FePd2Cu in #123, uniaxially strained by +0.75% along [001]; rev-vdW-DF2; net moment 0.86 μB per atom
Co2CuAl in #69; HISS (remark: doubtful: the cell isn't fully relaxed); computed band gap 0.00 eV
CsCdTlF4 in #107; r2SCAN; energy of formation -2.45 eV per atom
RbInGeBr6 in P312; PBEsol; bulk modulus 12 GPa
InAl4Sb4As in #160; PBEsol; bulk modulus 53 GPa
Hg2AgAlTe4 in #121; PET-OMAD-S (machine-learned potential); energy of formation -0.21 eV per atom
Ga4P3Sb in #121; TASK; computed smallest direct gap 1.846 eV
pyrite-type titanium(IV) oxide in #205; vdW-DF3-opt2; volume 9.6 Å³ per atom [experimental value: TiO2 (P42/mnm): volume 10.38 Å³/atom (diffraction)]
MoIr2Al in #123, in the unit cell of MoNi2Al; r2SCAN; density of states within about 0.2 eV of the Fermi level 0.297 states/eV per atom; mean Fermi velocity 7.083 10⁵ m/s
Na2SiSeO6 in #146, (11-20) plane strained biaxially by +0.75%; evGW0@r2SCAN; computed band gap 6.26 eV
Li2SnGeSeS3 in #8; HSE06; mean distance from S to its 3 nearest neighbours 2.394 Å; mean distance from Se to its 3 nearest neighbours 2.521 Å
CoNi5 in #123, uniaxially strained by +1.6% along [110]; r2SCAN; mean transverse strain -0.588 %
TiCoS2 in P-31m; PET-OMat-S (machine-learned potential); volume 14.8 Å³ per atom
pyrochlore lutetium dititanate, (001) plane strained biaxially by +1%; PET-OMat-S (machine-learned potential); volume 11.6 Å³ per atom
HfMo4 in #166; r2SCAN (remark: without LO-TO splitting); top optical phonon 238 cm⁻¹
Sc3Ag2 in #164; r2SCAN; density of states within about 0.2 eV of the Fermi level 0.963 states/eV per atom; Drude plasma energy (mean over directions) 2.945 eV; Drude plasma energy (in the basal plane) 2.955 eV; Drude plasma energy (along c) 2.924 eV; resistivity times mean free path, ρλ (mean over directions) 16.07 10⁻¹⁶ Ω m²; resistivity times mean free path, ρλ (in the basal plane) 16.25 10⁻¹⁶ Ω m²